rhombohedral LiCuFBr (R3m) | DFT-PBE (remark: doubtful) | static dielectric constant ε0 48.4
orthorhombic LiSi2N3 (Cmc21), +1.12% shear strain between [100] and [001] | DFT (LDA) | static dielectric constant ε0 8.6
4H-ZnS | DFT-PBE | static dielectric constant ε0 9.3; vs experimental value: ZnS (F-43m): static permittivity 8.9 (300 K, oscillator fit to infrared reflectivity)
ZnO (P42/mnm), +1% biaxial strain in the (001) plane | DFT-PBEsol (remark: doubtful) | static dielectric constant ε0 10.2; vs experimental value: unstrained ZnO (P63mc): static permittivity 8.75
AlN, +0.75% biaxial strain in the (0001) plane | DFT-PBEsol | static dielectric constant ε0 8.9; vs experimental value: unstrained AlN (P63mc): static permittivity 8.8 (298 K)
α-CsCl (Pm-3m), +1.5% biaxial strain in the (111) plane | DFT-PBEsol | static dielectric constant ε0 9.0; vs experimental value: unstrained CsCl (Pm-3m): static permittivity 7.2
monoclinic Tl2AuCuO2 (C2/m) | DFT-PBEsol (remark: doubtful) | static dielectric constant ε0 15.8
PbFCl-type ZrOS, +1.5% biaxial strain in the (001) plane | DFT-PBE (remark: doubtful) | static dielectric constant ε0 24.9